Simulation summary

GaZnTi$_4$C$_2$ (P-6m2, hexagonal) / GGA-PBEsol / cell volume per atom 13.4 Å3/atom
Zn3As2 (P42/nmc) / SevenNet-0 (machine-learned potential) / formation enthalpy -0.15 eV/atom [observed: formation enthalpy = -136 kJ/mol, or -0.282 eV/atom]
Ta5B2Si (I4/mcm), on the lattice of V5B2Si / LAK / N(E) within ~0.4 eV of E$_F$ 0.293 states/eV per atom
Mg$_{17}$La$_2$ (R-3m, rhombohedral) / r2SCAN meta-GGA / cell volume per atom 24.8 Å3/atom [observed: Mg17La2 (P63/mmc): volume = 25.05 Å³/atom (diffraction)]
PbCdSe2 (R-3m), +3% biaxial strain in the (0001) plane / GGA-PBEsol / computed energy band gap 0.23 eV
Al$_5$PAs$_2$Sb$_2$ (R3m, rhombohedral) / GGA-PBEsol / crystallographic density D$_x$ 3.738 g/cc / mean NN distance 2.479 Å / lattice parameter a 4.122 Å / c lattice constant 50.66 Å / mean distance d$_{avg}$ of the 4 nearest atoms from the Al site 2.530 Å
SbGaAs$_2$ (P-4m2, tetragonal) / WC / N(E) within ~0.2 eV of E$_F$ 0.480 states/eV per atom / ⟨v$_F$⟩ 5.397 10⁵ m/s
FeV$_4$S$_8$ (F-43m, cubic) / GGA-PBEsol / cell volume per atom 16.3 Å3/atom
AlMoN (P4/nmm, tetragonal) / optB86b-vdW (remark: doubtful: it includes the strain energy of another functional's geometry) / formation enthalpy -0.26 eV/atom
ZrSnTe4 (P3m1) / rev-vdW-DF2 / cell volume per atom 31.7 Å3/atom
Ti$_3$Se$_2$Te$_4$ (P3m1, trigonal) / PBE+D3(BJ) / lattice parameter a 3.622 Å / c lattice constant 18.75 Å / crystallographic density D$_x$ 6.329 g/cc / mean NN distance 2.655 Å
TaNbAl6 (Cmmm), -0.75% biaxial strain in the (010) plane / MACE-MPA-0 (machine-learned potential) / E$_{strained}$ − E$_{unstrained}$ 2.151 meV atom⁻¹ / mean in-plane stress (negative in compression) -3.058 GPa